DFT results

compound, space group, method, volume [A^3/atom], lab value
Ni2B, No. 140, GGA-PBE, 8.8, volume = 8.82 Å³/atom (diffraction)
Co2SrGe2, No. 139, PET-MAD-S 1.6 (machine-learned potential), 17.4, -
ordered CdSe0.5Te0.5, No. 156, DFT-LDA, 30.6, -
PtSnS4, No. 10, SevenNet-0+D3(BJ) (machine-learned potential), 19.5, -
HfSnGeSiO8, No. 3, GGA-PBE, 10.5, -
BiSbTe3, No. 8, SevenNet-0+D3(BJ) (machine-learned potential), 32.5, -
BiSb3Te6, No. 8, PBE+D3(BJ), 31.9, -
alpha-quartz SiO2, No. 154, non-SCC DFTB (tight binding), 12.3, volume = 12.55 Å³/atom (diffraction)
NiCoTiSi6, No. 107, GGA-PBE, 14.3, -
cubic GaN, -, GGA-PBEsol, 11.4, GaN (P63mc): volume = 11.52 Å³/atom (diffraction)
ordered InAs0.25P0.75, No. 215, PET-MAD-S 1.6 (machine-learned potential), 26.4, -
VB2, No. 65, GGA-PBEsol, 7.7, VB2 (P6/mmm): volume = 7.82 Å³/atom (diffraction)
ordered AlP0.5Sb0.5, No. 156, GGA-PBE, 25.2, -
AuCu2AsSeS3, Cm, PBE+D4, 20.2, -
Ir, No. 63, PET-OMAD-S (machine-learned potential), 14.0, Ir (Fm-3m): volume = 14.15 Å³/atom (diffraction)
Pb2TiSnO6, Amm2, GGA-PBE, 13.9, -
ScYBa2Se5, No. 36, GGA-PBEsol, 28.4, -
HgCd5S3Te2Se, No. 6, PET-OMAD-S+D3(BJ) (machine-learned potential), 27.3, -
ordered AlAs0.5P0.5, No. 115, GGA-PBE, 22.2, -
Hf4As2O4BrCl, No. 1, GGA-PBE, 16.5, -
Cd8Se4Te3S, No. 160, Stillinger-Weber (force field), 29.6, -
Mn3MgCaO8, No. 8, MACE-MPA-0 (machine-learned potential), 11.4, -
SnO2, No. 152, DFT-LDA, 15.4, SnO2 (P42/mnm): volume = 11.91 Å³/atom (diffraction)
zinc-blende HfC, -, GGA-PBEsol, 15.6, -
Na5Ag3Se4, P-43m, r2SCAN meta-GGA, 23.5, -
FeMgF4, No. 65, GGA-PBEsol, 11.5, -
NiIrGe2, No. 31, GGA-PBE, 15.0, -
TaWSeTe3, No. 6, WC, 24.4, -
ordered Hg0.8Zn0.2S, No. 160, PET-MAD-S 1.6 (machine-learned potential), 24.7, -
ordered In0.5Al0.5Bi, No. 38, r2SCAN meta-GGA, 28.4, -
ordered InP0.2As0.8, No. 160, PET-OMat-S (machine-learned potential), 29.0, -
HgTe, No. 216, GGA-PBE, 36.9, volume = 33.50 Å³/atom (diffraction)